DFT results

* Sr10Nb5O14N5 in C2/m, No. 12: DFT-r2SCAN average Bader volume of Sr 17.2 Å³, average Bader volume of Nb 10.6 Å³, average Bader volume of O 15.6 Å³, average Bader volume of N 14.0 Å³
* LaRuBN in P4/nmm: DFT-r2SCAN volume 14 Å³ per atom
* C10H10BrNS in P-1, No. 2: r2SCAN+rVV10 volume 11 Å³ per atom; vs measured: volume = 11.04 Å³/atom (153 K, diffraction)
* La6Al2SiSe14 in P3, No. 143: r2SCAN+rVV10 mh* (ab plane) 1.6 m_e, hole effective mass along the c axis 0.36 m_e
* YScNiRu in F-43m, No. 216: DFT-r2SCAN L* (CIELAB colour) 72, a* 6, colour coordinate b* 2, C*ab 6
* KRuH2Cl8 in P-1, No. 2: r2SCAN+rVV10 shifted to the HSE06 gap calculated absorption threshold measured from the band-gap energy 0.02 eV, E_onset (direct absorption, α = 10/μm) 2.07 eV, 589 nm absorption coefficient due to k-conserving transitions 15 per μm, ideal PCE at 0.5 μm absorber thickness (direct transitions only) 23.3 %
* Np3Te4 in I-43d, No. 220: r2SCAN+rVV10 saturation magnetic polarisation Js 0.72 T, P(EF) 99 %
* Zr3Rh4In in Pmma: DFT-r2SCAN reflectivity at 450 nm 46 %, reflectivity at 550 nm 42 %, reflectivity at 633 nm 41 %, reflectivity at 650 nm 42 %